Computed values

At the HISS level, the (110) surface of MgHN [Ama2] (5.3 Å film) shows a calculated E_gap of 3.50 eV.
At the DFT (r2SCAN) level, the (110) cubic ScAgCuIn surface [F4̄3m] (d_slab = 9.2 Å) shows a calculated E_gap of 0.00 eV.
According to hybrid DFT (HSE06), orthorhombic RbIO₂F₂ [Pca2₁] has a calculated E_gap of 5.99 eV.
In experiments on bulk EuPtGe (P213), the band gap is 0 eV (metallic, no gap). According to hybrid DFT (HSE06), the (001) cubic EuPtGe surface [P2₁3] (d_slab = 6.5 Å) has a calculated E_gap of 0.00 eV.
At the DFT (r2SCAN) level, a slab cut parallel to the (101̄1) plane of VB₂ (ca. 8 Å thick) shows a calculated E_gap of 0.00 eV.
According to hybrid DFT (HSE06), tetragonal K₂MnF₅ [P4/mmm] (remark: not the ground state) has a calculated E_gap of 2.93 eV.
According to HISS+SOC, the (110) tetragonal Y₂SbTe surface [P4/mmm] (d_slab = 12.2 Å) has a calculated E_gap of 0.00 eV.
According to DFT (r2SCAN), the (010) triclinic Pd₅Au₄Ag₂ surface [P1̄] (d_slab = 4.8 Å) has a calculated E_gap of 0.00 eV.
According to hybrid DFT (HSE06), the (110) surface of Hf5Zn3 [P4/mmm] (6.8 Å film) has a calculated E_gap of 0.00 eV.
At the PBEsol+D3(BJ) level, monoclinic CdCu₂O₃ [P2/m] shows a calculated E_gap of 0.00 eV.
According to DFT (PBEsol), a (110) film of Ir5CoAl4 (about 8 Å thick, with Ni for the outermost Co) has a calculated E_gap of 0.00 eV.
At the hybrid DFT (HSE06) level, tetragonal FrCuF₃ [I4/mcm] shows a calculated E_gap of 0.00 eV.
At the r2SCAN+D3(BJ) level, the (100) tetragonal Cu₈P surface [I4/mmm] (d_slab = 11.3 Å) shows a calculated E_gap of 0.00 eV.
At the GW (G₀W₀@r2SCAN) level, orthorhombic ordered MgS₀.₅Se₀.₅ [Pmn2₁] shows a calculated E_gap of 4.59 eV.
According to GW (G₀W₀@PBEsol), tetragonal AlAsS₄ [I4̄] has a calculated E_gap of 3.22 eV.
According to HISS, orthorhombic Mn₂ReCdGe₂ [Cccm] has a calculated E_gap of 0.00 eV.